At the MACE-MPA-0 (machine-learned potential) level, AuIn4Ni7 in P-6m2 shows a frequency of the lowest Γ-point optical mode (negative values denote imaginary frequencies) of -66.17 cm⁻¹. At the PBEsol level, CCrNW in P3m1 shows a frequency of the lowest Γ-point optical mode (negative values denote imaginary frequencies) of 229.9 cm⁻¹. At the PBEsol level, ordered In0.5Ga0.5Se0.5Te0.5 in Fmmm shows a frequency of the lowest Γ-point optical mode (negative values denote imaginary frequencies) of -48.59 cm⁻¹. According to GFN1-xTB (tight binding), gallium phosphide (+1.5% shear strain between [110] and [001]) has a frequency of the lowest Γ-point optical mode (negative values denote imaginary frequencies) of 296.3 cm⁻¹. According to PBEsol, ordered Hf0.25Zr0.75S2 in P-43m has a frequency of the lowest Γ-point optical mode (negative values denote imaginary frequencies) of 23.44 cm⁻¹. At the PET-MAD-S 1.6+D3(BJ) (machine-learned potential) level, Ba3S6Y2 in I4/mmm shows a frequency of the lowest Γ-point optical mode (negative values denote imaginary frequencies) of 27.49 cm⁻¹. At the PET-OMAD-S (machine-learned potential) level, Ge2PbSn in R3m shows a frequency of the lowest Γ-point optical mode (negative values denote imaginary frequencies) of 16.27 cm⁻¹. At the MACE-MPA-0 (machine-learned potential) level, Ru4GeSi3 in R3 shows a frequency of the lowest Γ-point optical mode (negative values denote imaginary frequencies) of 118.8 cm⁻¹. At the PBEsol level, CdS2Sn in P4/mmm (+3% uniaxial strain along [100], other dimensions held) shows a frequency of the lowest Γ-point optical mode (negative values denote imaginary frequencies) of 37.24 cm⁻¹. At the PBEsol level, SrPbO3 in Pm-3m shows a frequency of the lowest Γ-point optical mode (negative values denote imaginary frequencies) of -108.4 cm⁻¹. At the PBE+D3(BJ) level, ordered Al0.5Ga0.5N in P4/mmm (+1% uniaxial strain along [110], other dimensions held) shows a frequency of the lowest Γ-point optical mode (negative values denote imaginary frequencies) of 213.4 cm⁻¹ and an average high-frequency dielectric constant of 6.571. In the lab, Al0.5Ga0.5N (alloy, P63mc) shows an electronic permittivity of 4.4 (film, in the basal plane, infrared ellipsometry). According to PET-OMat-S (machine-learned potential), Al2CaIn2 in Imm2 (remark: doubtful: it relaxed to a cell whose proportions differ from the given one's by over 8%) has a frequency of the lowest Γ-point optical mode (negative values denote imaginary frequencies) of -27.58 cm⁻¹. At the SevenNet-0 (machine-learned potential) level, BiClFe in Pmn21 (remark: doubtful: it relaxed to a cell whose proportions differ from the given one's by over 8%) shows a frequency of the lowest Γ-point optical mode (negative values denote imaginary frequencies) of 32.32 cm⁻¹. At the PBE+D3(BJ) level, ordered GaTe0.25Se0.25S0.5 in P3m1 (-3% biaxial strain in the (0001) plane) shows a frequency of the lowest Γ-point optical mode (negative values denote imaginary frequencies) of 20.77 cm⁻¹. According to PBE, Al2CS in R3m (-1% uniaxial strain along [11-20]) has a frequency of the lowest Γ-point optical mode (negative values denote imaginary frequencies) of 147.8 cm⁻¹. According to PBEsol, CaF2-type platinum dialuminide has a frequency of the lowest Γ-point optical mode (negative values denote imaginary frequencies) of 238.6 cm⁻¹. At the PBEsol level, ordered ZnS0.5Se0.5 in P-4m2 (+3% biaxial strain in the (100) plane) shows a frequency of the lowest Γ-point optical mode (negative values denote imaginary frequencies) of 78.89 cm⁻¹. At the PET-MAD-S 1.6+D3(BJ) (machine-learned potential) level, Na2O6SbTa in Fm-3m (at 12 GPa) shows a frequency of the lowest Γ-point optical mode (negative values denote imaginary frequencies) of -200.7 cm⁻¹. According to PET-OMat-S (machine-learned potential), NiAs-type BiRh has a frequency of the lowest Γ-point optical mode (negative values denote imaginary frequencies) of 95.36 cm⁻¹. At the PBEsol level, LAO in P3m1 shows a frequency of the lowest Γ-point optical mode (negative values denote imaginary frequencies) of 109.8 cm⁻¹, an average high-frequency dielectric constant of 4.673, a n_∞ (orientational average) of 2.162 and a double refraction (n_e − n_o) of -0.110. Experimentally, LaAlO3 (phase not stated) has an electronic permittivity of 4 and a refractive index of 4.98 (at 299792 nm, at 1 THz). At the PET-OMat-S (machine-learned potential) level, CoFe2MnNi8 in P4/mmm shows a frequency of the lowest Γ-point optical mode (negative values denote imaginary frequencies) of 112.6 cm⁻¹. At the r2SCAN+D3(BJ) level, SeTeW in P-6m2 (-0.75% biaxial strain in the (0001) plane) shows a frequency of the lowest Γ-point optical mode (negative values denote imaginary frequencies) of 22.48 cm⁻¹. According to PET-OMat-S (machine-learned potential), BSc3Sn in Pm-3m (+2% uniaxial strain along [111]) has a frequency of the lowest Γ-point optical mode (negative values denote imaginary frequencies) of 118.3 cm⁻¹. According to MACE-MPA-0 (machine-learned potential), O8Ru3W in R-3 has a frequency of the lowest Γ-point optical mode (negative values denote imaginary frequencies) of 56.55 cm⁻¹.